Simulation summary

DFT (LDA) predicts that S_Se (6-fold site) in GeSb2Se2Te2 [R3m] (1/8 substitution) has a computed largest gap near EF of 0.337 eV and a computed energy of the lowest unoccupied state relative to the highest occupied state of 0.337 eV.
WC gives Cu2AgPt(1 1 0) surface [Pmm2] (4.4 Å thin film) (remark: doubtful) a near-Fermi-level density of states (DOS, window half-width ≈ 0.2 eV) of 0.473 states/eV per atom.
DFT-PBEsol predicts that the (110) surface of TaRu2Al [P4/mmm] (8.7 Å film) has a near-Fermi-level density of states (DOS, window half-width ≈ 0.2 eV) of 0.583 states/eV per atom.
PBE+D3 gives the (11-20) surface of Mg2ZnS3 [P-3m1] (7.3 Å film) a conduction band minimum below the vacuum level of 3.7 eV.
DFT-PBE predicts that neutral Va_Mg in magnesium monoxide (MgO) [I4/mmm] (biaxial ε∥ = -1.2% on (001), 32 atoms/cell) has an average outward breathing displacement of the defect's nearest neighbours of 0.097 Å and a largest displacement magnitude among host-lattice atoms of 0.115 Å.
DFT-PBEsol predicts that ZrO2 [P42/nmc] (remark: doubtful: it includes the strain energy of another functional's geometry) has a formation energy per atom of -3.5 eV per atom. In experiments on ZrO2 (phase not stated), the formation enthalpy is -1090 kJ/mol, or -3.78 eV/atom (298 K).
DFT-PBE predicts that a film, in (010) orientation, of ZnBe3O4 (around 10 Å in thickness, indices relative to the ordered structure's axes, outermost O exchanged for S) has a mean nearest-neighbour (NN) spacing of 1.729 Å, a thickness d from the bottommost to the topmost atom of 10.25 Å and a substituent–host NN distance in the slab of 2.079 Å.
DFT-PBE gives Sb substituting for Si in 3C-SiC [F-43m] (1 in 16) (remark: doubtful: the moment doesn't fit the electron count, so bands are partly filled on this k-mesh) a net spin magnetic moment per cell of 0.756 Bohr magnetons and a maximum local spin moment of 0.016 Bohr magnetons.
DFT-PBE gives Ge_Si in Mo5B2Si [Fmmm] (1/4 substitution) a near-Fermi-level density of states (DOS, window half-width ≈ 0.4 eV) of 0.615 states/eV per atom.
DFT (LDA) gives SnGaMn(1 0 0) surface [P4/nmm] (10.1 Å thin film) a near-Fermi-level density of states (DOS, window half-width ≈ 0.2 eV) of 0.531 states/eV per atom, a DOS spin polarization near EF of -37.15 % and a maximum local spin moment of 2.449 Bohr magnetons.
DFT-PBE predicts that alpha-cristobalite SiO2 [P43212] has a mean atomic volume of 15 Å³/atom. As measured, it has a volume of 14.27 Å³/atom (296 K, diffraction).
HSE06@PBE predicts that a 2D sheet of Bi2Te2S [R-3m] (3-layer-thick film) has a conduction band minimum below the vacuum level of 4.5 eV.
MACE-MPA-0 (machine-learned potential) predicts that Ni2Fe3 [R-3m] has a mean atomic volume of 12 Å³/atom.
DFT-PBEsol gives neutral Va_Al in Ga2AlN3 [Imm2] (30-atom supercell, referenced to the pure elements) an energy of formation of 9.4 eV.
WC gives Hg substituting for Al (site 2 of 2) in D022 ZrAl3 [I4/mmm] (1 in 27) a near-Fermi-level density of states (DOS, window half-width ≈ 0.4 eV) of 0.399 states/eV per atom.
HSEsol predicts that elemental silicon (Si) has a computed energy gap of 1.1 eV. Experiment gives it a band gap of 1.12 eV (diamond cubic, 300 K, absorptance spectroscopy with Tauc analysis).
rev-vdW-DF2 predicts that a 2D sheet of Pt2Sn2S4TeSe3 (remark: doubtful: it includes the strain energy of another functional's geometry) has an E_mix (reference: SnPtS2Se2 and SnPtS2Te2 sheets of the same type) of 1.667 meV/atom.
DFT-PBE predicts that Au_Pt in L11 PdPt (1/16 substitution) (remark: doubtful) has a near-Fermi-level density of states (DOS, window half-width ≈ 0.4 eV) of 1.573 states/eV per atom.
DFT-PBEsol predicts that In2PAs(1 1 0) surface [I-42d] (17.2 Å thin film) has a conduction band minimum below the vacuum level of 4.4 eV.
DFT (LDA) gives L12 Ni3Pt(1 1 1) surface [Pm-3m] (4.2 Å thin film) a near-Fermi-level density of states (DOS, window half-width ≈ 0.2 eV) of 2.010 states/eV per atom, a DOS spin polarization near EF of -75.86 % and a maximum local spin moment of 0.721 Bohr magnetons.
HSEsol gives VHfO4(0 1 0) surface [Cmmm] (9.9 Å thin film) a maximum local spin moment of 0.833 Bohr magnetons.
DFT-PBE gives In2NP(11-20) surface [P3m1] (7.8 Å thin film) an ionization energy of 5.3 eV.
EAM (force field) gives Cu3Ni(11-20) surface [R-3m] (6.2 Å thin film) a specific surface energy of 2.4 J/m².
DFT-PBEsol gives the (0001) surface of Mo3InTe3 [P63/m] (11.4 Å film) a mean nearest-neighbour (NN) spacing of 2.769 Å, a film thickness (nucleus to nucleus) of 9.305 Å and a minimum interatomic distance of 2.460 Å.